Calculated properties

According to r²SCAN, hexagonal Mo2B3 (P6_3/mmc) has a net moment of 0.00 μB/atom.
At the r2SCAN+rVV10 level, C4N6 (Cmce) shows an energy of formation of 0.68 eV/atom.
According to r2SCAN+rVV10, monoclinic K4(C4H4O6)2·H2O (C2) has a volume of 10.8 Å³/atom. As measured, it has a volume of 11.05 Å³/atom (135 K, diffraction).
At the r2SCAN+U level, Li2CoO2 (P-3m1) shows a free path beyond which half of the heat is carried at 300 K by the Boltzmann equation in r2SCAN+U of 28.0 nm and a share of the heat-carrying phonons' scattering that is by four-phonon collisions at 300 K by the Boltzmann equation in r2SCAN+U of 7.2 %.
According to HSEsol, tetragonal MgGa2Te4 (I-4) has a calculated band gap of 2.13 eV.
According to r2SCAN+rVV10, Reuss's bound at 300 K, IrSb2 (P21/c) has a Reuss bulk modulus at 300 K by r2SCAN of 129.3 GPa.
At the r2SCAN+D4 level, orthorhombic GeSe (Cmcm) (remark: without scattering by electrons) shows a lattice thermal conductivity along a at 300 K by the Boltzmann equation in r2SCAN of 9.14 W/(m K), a lattice thermal conductivity along b at 300 K by the Boltzmann equation in r2SCAN of 0.79 W/(m K), a lattice thermal conductivity along c at 300 K by the Boltzmann equation in r2SCAN of 6.70 W/(m K), a mean lattice thermal conductivity with one isotope of each element at 300 K by the Boltzmann equation in r2SCAN of 5.74 W/(m K) and a lattice thermal conductivity in its best direction at 300 K by the Boltzmann equation in r2SCAN of 9.14 W/(m K). Experimentally, GeSe (Pnma) has a thermal conductivity of 2.2 W/(m K) (polycrystal, 300 K) and a thermal conductivity of 2.5 W/(m K) (300 K).
At the r2SCAN+rVV10 level, Cs3HgI5 (Pbca) shows a net moment of 0.00 μB/atom.
According to r2SCAN+DMFT at 600 K with a fixed double counting, paramagnetic, with an assumed rate for phonons, monoclinic Fe5Ni7 (C2/m) has a resistivity at 600 K by DMFT of 84 μΩ cm and a Seebeck coefficient at 600 K by DMFT of 9.7 μV/K.
According to constrained RPA (on r2SCAN's bands without spin), zircon-type ErCrO4 (bands: r2scan) has a repulsion U in the frontier d bands by constrained RPA of 3.8 eV, a Hund's coupling J in the frontier d bands by constrained RPA of 0.40 eV, a ratio U/W of the frontier d bands by constrained RPA of 3.56 and a ratio of the cost of moving an electron between two ions to its orbitals' spread by hopping of 4.00.
At the HSE06 with independent particles, at long wavelengths level, monoclinic SrGa2As2 (P2/m) (wavelength: 589) shows a long-wave refractive index by independent particles on HSE06's bands of 3.254 and a long-wave birefringence by independent particles on HSE06's bands of 0.044.
At the r2SCAN+rVV10 level, tetragonal Sc2Bi (P4/nmm) shows a density of 6.82 g/cm³, an energy above competing phases of -28 meV/atom, a cohesive energy of 4.32 eV/atom and a states at Fermi level of 0.63 per eV per atom.